Computed values

TiNiGe (Pnma) by PBE => average volume per atom 14.0 Å3/atom
PbHfSi4N8 (R3m) by GFN1-xTB (tight binding) => average volume per atom 10.5 Å3/atom
ordered BaAg2Hf0.5Zr0.5O4 (P-1) by PBEsol => average volume per atom 17.7 Å3/atom
ZrBaPI (R3m) by PET-OMat-S (machine-learned potential) => average volume per atom 29.6 Å3/atom
shandite (Pb2Ni3S2) by r²SCAN => average volume per atom 17.8 Å3/atom [expt.: volume 17.51 Å³/atom (diffraction)]
SnSSe (C2/m) by PET-OMat-S+D3(BJ) (machine-learned potential) => average volume per atom 24.3 Å3/atom
Mg3SbAs (C2/m) by PBE => average volume per atom 24.2 Å3/atom
MoSiC2 (P63mc) by PBE => average volume per atom 11.7 Å3/atom
alpha-Ta2C (P-3m1) by PET-OMat-S (machine-learned potential) => average volume per atom 13.9 Å3/atom [expt.: volume 13.77 Å³/atom (293 K, diffraction)]
orthorhombic GeS (Pnma) by rVV10 => average volume per atom 22.2 Å3/atom [expt.: volume 20.48 Å³/atom (diffraction)]
ordered Ga0.75Al0.125In0.125P (Pm) by RPBE => average volume per atom 22.4 Å3/atom
diamond-cubic Ge (Fd-3m) by PBE => average volume per atom 24.0 Å3/atom [expt.: volume 22.64 Å³/atom (298 K, diffraction)]
CdZnSe2 (R3m) by MACE-MPA-0+D3(BJ) (machine-learned potential) => average volume per atom 25.7 Å3/atom
Bi2SbAs (Pm) by PBEsol => average volume per atom 30.1 Å3/atom
FeB-type TiSi (Pnma) by r²SCAN => average volume per atom 14.8 Å3/atom
Sr2ZrTiO6 (I4/m) by LDA => average volume per atom 12.4 Å3/atom
ordered In0.5Al0.25Ga0.25P0.75As0.25 (Amm2) by PBEsol => average volume per atom 23.3 Å3/atom
Sn3Ge3C2 (R3m) by PET-MAD-S 1.6 (machine-learned potential) => average volume per atom 20.8 Å3/atom
CuLaOS (P4/nmm) by r²SCAN => average volume per atom 16.9 Å3/atom [expt.: volume 17.00 Å³/atom (diffraction)]
A7 P (R-3m) by PBE+D3(BJ) => average volume per atom 14.9 Å3/atom [expt.: P (Cmce): volume 19.03 Å³/atom (293 K, diffraction)]
HfTiSi4 (Amm2) by PET-MAD-S 1.6 (machine-learned potential) => average volume per atom 15.1 Å3/atom
Ga2Ta3 (P4/mbm) by PBEsol => average volume per atom 16.4 Å3/atom
ordered Sc0.25Ga0.25Al0.5N (P-42m) by PET-OMat-S (machine-learned potential) => average volume per atom 11.9 Å3/atom
Al3Cu2 (P-3m1) by LDA => average volume per atom 14.1 Å3/atom
Sr4HfZrO8 (P2/m) by PBE => average volume per atom 15.2 Å3/atom
ordered Ta2.5Nb1.5CN (Pm) by PET-OMat-S (machine-learned potential) => average volume per atom 13.9 Å3/atom
RuB2 (Pmmn) by PET-OMAD-S (machine-learned potential) => average volume per atom 8.8 Å3/atom [expt.: volume 8.97 Å³/atom (diffraction)]
ordered ZnS0.5Se0.5 (P-4m2) by PBE => average volume per atom 21.7 Å3/atom
δ-CsPbI3 (Pnma) by MACE-MPA-0 (machine-learned potential) => average volume per atom 48.7 Å3/atom [expt.: volume 44.51 Å³/atom (295 K, diffraction)]
ordered W0.5Mo0.5Te0.75S0.25Se (Pm) by PBE+D3(BJ) => average volume per atom 21.0 Å3/atom
AgBiBa6N2 (P-6m2) by WC => average volume per atom 32.3 Å3/atom
body-centered tetragonal C by LDA => average volume per atom 5.8 Å3/atom [expt.: C (Fd-3m): volume 5.67 Å³/atom (293 K, diffraction)]